Computed values

SevenNet-l3i5 (machine-learned potential) predicts that a neutral interstitial H atom (H_i) in AsCa2K2P (P4mm, No. 99) (24-atom cell, chemical potentials of the pure elements) has a formation energy of 0.59 eV.

Hartree-Fock predicts that Se incorporated on the Cl sublattice (SeCl) (3-fold site) in BeCl3Cs (C2/m, No. 12) (substitution level 1/18) (remark: doubtful) has a calculated widest gap near the Fermi level of 9.795 eV.

DFT-r2SCAN gives the (100) AgGaO4Zn2 surface (I-42m, No. 121) (9.6 Å slab) an electron affinity of 5.95 eV.

DFT-PBEsol gives CdKLiO2 (C2/m, No. 12) a mean electronic relative permittivity of 3.856 and a long-wavelength refractive index (mean over directions) of 1.964.

DFT-HSE06 predicts that Ag3AuSe2 (I4_132, No. 214) has a calculated widest gap near the Fermi level of 0.923 eV and a calculated gap between filled and empty levels of 0.923 eV. When it is measured, the band gap is 0.9 eV (powder, diffuse reflectance).

SevenNet-0 (machine-learned potential) predicts that Nb2TaTiZn12 (I4/mmm, No. 139) has a volume of 15.3 Å³ per atom.

DFT-HSE06 gives ordered Ga0.5Al0.5P (P2_1/m, No. 11) a shortest distance between two atoms of 2.206 Å.

DFT-PBEsol predicts that BiBrSr4Te2 (I4/mmm, No. 139) has a volume of 35.9 Å³ per atom.